Calculated properties

HISS+SOC run on rhombohedral Sn4STe3 (R-3m, no. 166), at the lattice parameters of Pb4STe3 finished: calculated band gap = 0.2 eV
r²SCAN run on rhombohedral Ga4P3As (R3m, no. 160) finished: calculated band gap = 1.7 eV [experiment: GaP0.75As0.25 (alloy, F-43m): band gap 2.12 eV (300 K, indirect, single-crystal epitaxial film, optical measurement)]
r²SCAN run on rhombohedral TlHF2 (R-3m, no. 166), uniaxial [0001] strain of +0.5% (remark: doubtful: two programs disagree under PBEsol) finished: static dielectric constant = 23
r2SCAN+D3(BJ) run on InAlSe2Te (Cm), -0.8% biaxial strain in the (001) plane (remark: without LO-TO splitting) finished: highest zone-center phonon frequency = 328 cm⁻¹
r²SCAN run on monoclinic Ag3NbS2Te2 (C2, no. 5) finished: formation energy = -0.4 eV per atom
r²SCAN run on rhombohedral PbBi2SnO6 (R3, no. 146) finished: volume = 16 Å³ per atom
LAK run on ScNbO4 (P21/c) (remark: doubtful) finished: mean electron effective mass = 0.74 electron masses
HSE run on trigonal BaLaCu2Ge2 (P-3m1, no. 164) finished: density of states within about 0.2 eV of the Fermi level = 0.363 states/eV per atom
r²SCAN run on orthorhombic Y2ZrScP2 (Immm, no. 71), -0.8% (001) biaxial strain finished: volume = 21 Å³ per atom
r²SCAN run on trigonal InGa3P3Sb (P3m1, no. 156) finished: volume = 24 Å³ per atom
LDA run on rhombohedral CS14 (R-3m, no. 166), at 4.5 GPa finished: calculated smallest direct gap = 1.864 eV
r²SCAN run on orthorhombic Zn3ScS4 (Cmmm, no. 65) finished: volume = 17 Å³ per atom
PET-OMat-S (machine-learned potential) run on tetragonal magnesium telluride (MgTe) (P42/mnm, no. 136), at 4 GPa finished: volume = 25 Å³ per atom [experiment: MgTe (P63mc) at ambient pressure: volume 33.00 Å³/atom (diffraction)]
BLYP run on trigonal SrAg2Se2 (P-3m1, no. 164) finished: lowest optical phonon at the zone centre (negative if imaginary) = 40.43 cm⁻¹
SCAN0 run on tetragonal NaCuHgSnSe4 (I-4, no. 82), +2.4% (110) biaxial strain finished: calculated band gap = 1.3 eV
GGA-PBEsol run on wurtzite indium phosphide (P63mc, no. 186) finished: bulk modulus = 67 GPa [experiment: InP (F-43m): bulk modulus 72.5 GPa]
LDA run on hexagonal Hf4ZnN2S (P-6m2, no. 187) finished: density of states within about 0.2 eV of the Fermi level = 0.295 states/eV per atom
r²SCAN run on tetragonal TaCuZn2 (P4mm, no. 99) finished: resistivity at 300 K = 11 μΩ cm
GGA-PBEsol run on Ir4NiSi2 (R-3m), +4.5% biaxial strain in the (0001) plane finished: volume = 14 Å³ per atom
HSE run on trigonal Ta5VC6 (P-3m1, no. 164) finished: density of states within about 0.4 eV of the Fermi level = 0.284 states/eV per atom
r²SCAN run on rhombohedral Cd2Zn5Se7 (R3m, no. 160) finished: hole mass (harmonic mean over directions) = 0.399 m_e
r²SCAN run on tetragonal ZnBeSe2 (I-42d, no. 122), shear strain of +3% between the [110] and [001] directions finished: static dielectric constant = 9
rVV10 run on ZrS2 (R-3m) finished: calculated band gap = 0.7 eV [experiment: ZrS2 (P-3m1): band gap 1.82 eV]
GGA-PBEsol run on trigonal HfMoN2 (P312, no. 149) finished: resistivity at 300 K = 61 μΩ cm